With r²SCAN, we obtain for intermetallic SrMg2Ga4Al in R-3m a volume of 21.4 Å³ per atom. Calculations on RbPuO3(SeO3) in P1 with r²SCAN+U yield a volume of 19.7 Å³ per atom. Calculations on Cs2NpBr2Cl4 in I4/mmm with r²SCAN+rVV10 yield a volume of 33.7 Å³ per atom. Calculations on Ca2IrPd3Si4 (calcium iridium palladium silicide) in P-4m2 with r²SCAN yield a volume of 17.1 Å³ per atom. With r²SCAN, we obtain for intermetallic La2Ag3Al in Fmmm a volume of 24.5 Å³ per atom. With r²SCAN+rVV10, we obtain for RhSnS4 (rhodium tin sulfide) in C2/m a volume of 20.0 Å³ per atom. Calculations on intermetallic Tb2Pd2Sn in P4/mbm with r²SCAN yield a volume of 21.9 Å³ per atom. Calculations on CsSb(PO4)2 in R-3 with r²SCAN yield a volume of 15.7 Å³ per atom. Experimentally, CsSb(PO4)2 (P-3) has a volume of 15.50 Å³/atom (293 K, diffraction). Calculations on intermetallic Ba3NiAu in C2/m with r²SCAN+rVV10 yield a volume of 39.3 Å³ per atom. Calculations on CsYPuBr6 in P-31c with r²SCAN+U yield a volume of 44.0 Å³ per atom. With r²SCAN, we obtain for intermetallic VAgAu6 in P4/mmm a volume of 17.3 Å³ per atom. Calculations on intermetallic La2YCoBi in P4/mmm with r²SCAN+rVV10 yield a volume of 28.3 Å³ per atom. With r²SCAN+rVV10, we obtain for C18H14Cl4N2O6 in P-1 a volume of 10.8 Å³ per atom. In experiments on it, the volume is 11.39 Å³/atom (296 K, diffraction). With r²SCAN, we obtain for intermetallic Mn3Sn2 in R-3m a volume of 18.8 Å³ per atom. With r²SCAN, we obtain for AgCu2O4 (silver copper oxide) in I41/a a volume of 10.8 Å³ per atom. Calculations on intermetallic Sc2MgPd4Ga in P4/mmm with r²SCAN yield a volume of 16.4 Å³ per atom.